Simulation summary

According to r²SCAN, a Cl substitutional on O (next to 1 Co, 1 Cu and 2 Ni) in CuCoNiO₄ (Imma, orthorhombic) (1 in 16) (remark: doubtful: the cells may be in different spin or electronic states, so their differences needn't come from the stated change) has a maximum local spin moment of 1.196 μB.

According to TM, a neutral vacant In site (site 2 of 2) in In₂AlSb₃ (Pmmn, orthorhombic) (24-atom cell) has a N(E) within ~0.4 eV of EF of 0.414 states/eV per atom.

According to rev-vdW-DF2, a two-dimensional crystal of HgBr₂ (P3̄m1, trigonal) (4 layers) has an E_vac − E_VBM of 7.06 eV.

At the PET-OMAD-S (machine-learned potential) level, Y₂Pt₆P(0001) surface (R3̄m, rhombohedral) (11.3 Å film) shows a surface energy γ of 1.07 J m-2.

According to r²SCAN, In₃Se(112̄0) surface (R3̄m, rhombohedral) (3.9 Å film) has a N(E) within ~0.2 eV of EF of 0.247 states/eV per atom.

In the lab, CdTe (F-43m) shows a volume of 34.01 Å³/atom (diffraction). According to Stillinger-Weber (force field), CdTe (Pnma) has a volume per atom of 41.0 Å^3/atom.

According to HISS, the (100) surface of FeIr2Pt (I-4m2) (3.8 Å film) has a calculated bandgap of 0.00 eV.

According to r2SCAN+D4, SrCuSF(100) surface (P4/nmm, tetragonal) (13.6 Å film) has a surface energy γ of 0.82 J m-2.

At the MACE-MPA-0 (machine-learned potential) level, CaEuGeAs₂ (Cm, monoclinic) shows a Voigt–Reuss–Hill shear modulus of 22.02 GPa, an E_Hill of 56.96 GPa, a frequency of the highest optical mode at Γ in the computed cell of 207.8 cm-1, an alloy formation enthalpy from the Cmc21 parent compounds Ca₂GeAs₂ and Eu₂GeAs₂ of 5.502 meV/atom, a Poisson's ratio (Hill) of 0.293 and a longitudinal acoustic velocity (polycrystalline average) of 3.715 km s⁻¹.

According to r²SCAN, CaMg₂Ir (Cmcm, orthorhombic) has a lattice constant a of 4.247 Å, a lattice constant b of 10.35 Å and a c lattice constant of 8.023 Å.

At the WC level, a (100) film of MnAu3 (about 8 Å thick) (remark: doubtful) shows a N(E) within ~0.2 eV of EF of 0.545 states/eV per atom.

According to GGA-PBEsol, MgTaIr₂(110) surface (P4/mmm, tetragonal) (6.3 Å film) has a N(E) within ~0.2 eV of EF of 0.880 states/eV per atom.